DFT results

YScIn2N4 (C2/m), Lu substituting for Sc, 1 in 4 by DFT-r2SCAN → lattice constant a 21.55 Å, lattice constant b 3.338 Å, lattice constant c 5.786 Å, mean distance from the doped site to its 6 nearest neighbours 2.362 Å, change in volume per atom 0.906 %
TiCrCo2 (P4/mmm) by DFT-r2SCAN (remark: doubtful) → lattice constant a 4.087 Å, lattice constant c 2.971 Å
NiTiO3 (R3c), F substituting for O, 1 in 24 by DFT-r2SCAN (remark: not the ground state) → lattice constant a 5.014 Å, lattice constant c 13.85 Å, mean distance from the doped site to its 4 nearest neighbours 2.143 Å, change in volume per atom 0.672 %
Fe₆CoPt (Pmmm), Al_Co center, 1 in every 4 substituted by DFT-r2SCAN → lattice constant a 2.898 Å, lattice constant b 4.139 Å, lattice constant c 8.258 Å, mean distance from the doped site to its 8 nearest neighbours 2.530 Å, change in volume per atom 0.861 %
TiPd₂ (I4/mmm), Sn_Ti center, 1 in every 9 substituted by DFT-r2SCAN → lattice constant a 3.254 Å, lattice constant c 8.713 Å, mean distance from the doped site to its 14 nearest neighbours 2.926 Å, change in volume per atom 1.004 %
Si₂CGe (Cm) by DFT-r2SCAN → lattice constant a 8.285 Å, lattice constant b 3.427 Å, lattice constant c 6.129 Å, density 3.641 g/cm³, mean distance to the nearest neighbour 1.971 Å, β of the conventional cell 132.4 °
Zr₂TaRh (P4/mmm) by DFT-r2SCAN → lattice constant a 3.297 Å, lattice constant c 6.972 Å
ScZn₂Ga₂ (I4/mmm) by DFT-r2SCAN → lattice constant a 3.940 Å, lattice constant c 10.84 Å
HfZrAg (P4/nmm), Au_Ag center, 1 in every 8 substituted by DFT-r2SCAN → lattice constant a 3.150 Å, lattice constant c 12.62 Å, mean distance from the doped site to its 12 nearest neighbours 3.010 Å, change in volume per atom -0.018 %
Y₂Pt₃NiGe₄ (C222), Al_Ge center (site 2 of 3), 1 in every 12 substituted by DFT-PBEsol → lattice constant a 5.848 Å, lattice constant b 5.869 Å, lattice constant c 10.23 Å, mean distance from the doped site to its 8 nearest neighbours 2.699 Å, change in volume per atom 0.164 %
V₂CS₂ (R-3m), As_S center, 1 in every 14 substituted by r2SCAN+D3(BJ) → lattice constant a 3.045 Å, lattice constant c 25.30 Å, mean distance from the doped site to its 3 nearest neighbours 2.537 Å, change in volume per atom 0.476 %
Hf₃C₂O (C2/m) by DFT-r2SCAN → lattice constant a 10.85 Å, lattice constant b 3.250 Å, lattice constant c 9.212 Å, density 13.04 g/cm³, mean distance to the nearest neighbour 2.245 Å, β of the conventional cell 115.5 °
MgCe₂Cu₂ (P4/mbm), Ca_Mg center, 1 in every 6 substituted by DFT-PBEsol → lattice constant a 7.771 Å, lattice constant c 3.585 Å, mean distance from the doped site to its 14 nearest neighbours 3.389 Å, change in volume per atom 1.272 %
PrCoGe3 (I4mm) by DFT-PBEsol → lattice constant a 4.234 Å, lattice constant c 9.749 Å, density 7.940 g/cm³, mean distance to the nearest neighbour 2.436 Å, shortest distance between two atoms 2.251 Å [expt.: a = 4.309 Å (single crystal, 300 K, single-crystal X-ray diffraction)]
HgZn3Te4 (Pm), Cl substituting for Te (site 1 of 4), 1 in 16 by DFT-r2SCAN → lattice constant a 7.217 Å, lattice constant b 4.407 Å, lattice constant c 7.721 Å, mean distance from the doped site to its 4 nearest neighbours 3.010 Å, change in volume per atom 1.676 %
MgYCu (P-62m), Lu substituting for Y, 5.56% Lu by DFT-r2SCAN → lattice constant a 7.474 Å, lattice constant c 3.952 Å, mean distance from the doped site to its 11 nearest neighbours 3.148 Å, change in volume per atom -0.276 %